DFT results

TiMn2 in P6_3/mmc was studied in r²SCAN, where its lattice constant a equals 4.699 Å, its lattice constant c equals 7.765 Å, its density equals 7.055 g/cm³, its mean distance to the nearest neighbour equals 2.454 Å, its shortest distance from Ti to its first shell of neighbours equals 2.756 Å and its longest distance from Ti to its first shell of neighbours equals 2.910 Å. As measured, it has a = 4.82, c = 7.915 Å (diffraction). ordered In0.75Al0.25P in Cm (under uniaxial strain of -2.4% in the [001] direction, other dimensions fixed) was studied in r²SCAN, where its mean distance to the nearest neighbour equals 2.438 Å, its shortest distance from Al to its first shell of neighbours equals 2.353 Å and its longest distance from Al to its first shell of neighbours equals 2.407 Å. Within LDA, ordered Sn0.5Ge0.5S in Pmc2_1 is found to have a mean electron mass of 0.38 m_e. MgCd3Zn3Se7 in R3m was studied in GGA-PBEsol, where its energy of formation equals -0.67 eV/atom. YGe2SbTe5 in P3m1 (at p = 2 GPa) was studied in rev-vdW-DF2, where its hole mass (harmonic mean over directions) equals 0.108 m_e. ZrPtNi2Si4 in Pm was studied in r²SCAN, where its density of states within about 0.2 eV of the Fermi level equals 0.372 states/eV per atom. PdNiSi2 in Pmn2_1 (-1% equibiaxial strain in (010)) was studied in LDA, where its density of states at the Fermi level equals 0.299 states/eV per atom, its energy relative to the unstrained cell equals 2.520 meV/atom and its mean in-plane stress, positive in tension equals -2.883 GPa. Mn2As in P4/nmm (spins alternating (110) planes) was studied in GGA-PBE (remark: doubtful: it includes the strain energy of another functional's geometry), where its energy relative to the ferromagnetic start equals -53.79 meV per Mn atom. Y4AsO4Cl in P2/m (under uniaxial strain of +1% in the [010] direction) was studied in MACE-MPA-0+D3(BJ) (machine-learned potential), where its energy relative to the unstrained cell equals 0.602 meV/atom and its uniaxial stress, positive in tension equals 1.123 GPa. ordered Mg0.4Zn0.6O in Imm2 was studied in MACE-MPA-0 (machine-learned potential) (remark: without LO-TO splitting), where its top optical phonon equals 550 cm-1. Within GGA-PBEsol, Cd3Hg3SeTe5 in Cm (under uniaxial strain of +1% in the [100] direction) is found to have a longest distance from Cd to its first shell of neighbours of 2.832 Å and a mean transverse strain of -0.346 %. Within rSCAN, antifluorite Li2Te in Fm-3m (+2.25% uniaxial strain along [001], other dimensions held) is found to have a computed band gap of 2.86 eV. Ge in I4/mmm was studied in r²SCAN, where its bulk modulus equals 69 GPa. Experiment gives Ge (4-coordinated, Fd-3m) a bulk modulus of 75 GPa. SnSi4Ge5 in R3m (-3% biaxial strain in the (0001) plane) was studied in LDA, where its density of states within about 0.2 eV of the Fermi level equals 0.101 states/eV per atom. Within GGA-PBE, ordered In1.5Al0.5O3 in R3 (+2.4% equibiaxial strain in (10-10)) is found to have a mean electron mass of 0.18 m_e. MnFe3N in Pm-3m was studied in GGA-PBEsol, where its lattice constant a equals 3.751 Å, its density equals 7.439 g/cm³, its mean distance to the nearest neighbour equals 2.031 Å, its shortest distance from N to its first shell of neighbours equals 1.876 Å and its longest distance from N to its first shell of neighbours equals 1.876 Å. Ag3Pt in Pm-3m (+1.5% equibiaxial strain in (001)) was studied in r²SCAN, where its volume equals 16.8 Å³/atom. An ultrathin sheet of TiS3 was studied in GGA-PBE, where its mean in-plane Young's modulus of the sheet equals 86.33 N/m. ordered Ge0.25Si0.75O2 in P-4 was studied in rigid-ion Morse (force field) (remark: doubtful), where its volume equals 17.9 Å³/atom. Within PBE+D3(BJ), BiBr3 in P-3 is found to have an energy of formation of -0.97 eV/atom. As measured, BiBr3 (P21/c) has a formation enthalpy of -276.1 kJ/mol, or -0.7154 eV/atom (298 K). MgZnO2 in P3m1 was studied in PET-OMAD-S+D3(BJ) (machine-learned potential), where its volume equals 11.6 Å³/atom. HfTa3C4 in C2/m (ε_biax = +2% in the (100) plane, all other strains zero) was studied in r²SCAN, where its mean distance to the nearest neighbour equals 2.262 Å, its shortest distance from Ta to its first shell of neighbours equals 2.248 Å and its longest distance from Ta to its first shell of neighbours equals 2.292 Å. Within GGA-PBEsol, TiTaNbCo9 in P4mm (ε_biax = +3% in the (110) plane, all other strains zero) is found to have a mean distance to the nearest neighbour of 2.523 Å, a shortest distance from Nb to its first shell of neighbours of 2.523 Å and a longest distance from Nb to its first shell of neighbours of 2.599 Å. L10 NiFe in P4/mmm (at 10 GPa) was studied in GGA-PBE (remark: doubtful), where its spin polarisation near the Fermi level equals -31.21 %. Within GGA-PBE, GaAlBAs3 in C222_1 is found to have a mean electron mass of 0.31 m_e. In2AlGaMg2O8 in Pm (under uniaxial strain of +3% in the [001] direction) was studied in GGA-PBE, where its longest distance from In to its first shell of neighbours equals 2.257 Å and its mean transverse strain equals -0.862 %. Within GGA-PBEsol, RbSbF6 in R-3 (-1.2% equibiaxial strain in (10-10)) is found to have an energy relative to the unstrained cell of 1.081 meV/atom and a mean in-plane stress, positive in tension of -0.391 GPa. Zn2GeHfO6 in R3 was studied in MACE-MPA-0+D3(BJ) (machine-learned potential), where its elastic constant C44 equals 27.89 GPa, its Poisson's ratio (Hill average) equals 0.364, its longitudinal speed of sound in a polycrystal equals 5.398 km/s, its transverse speed of sound in a polycrystal equals 2.497 km/s and its elastic Debye temperature equals 378.1 K. Within MACE-MPA-0 (machine-learned potential), TaGe in P6_3/mmc (remark: without LO-TO splitting) is found to have a top optical phonon of 223 cm-1. Within r²SCAN, YCd4SbO4 in P4/mmm (at p = 7.5 GPa) is found to have a computed smallest direct gap of 0.603 eV. NbRuCoAl in P4mm was studied in GGA-PBEsol, where its density of states within about 0.2 eV of the Fermi level equals 0.715 states/eV per atom and its mean Fermi velocity equals 2.923 10⁵ m/s. Within PET-OMAD-S (machine-learned potential), Zn2HgS2Te in P3m1 (remark: without LO-TO splitting) is found to have a top optical phonon of 309 cm-1.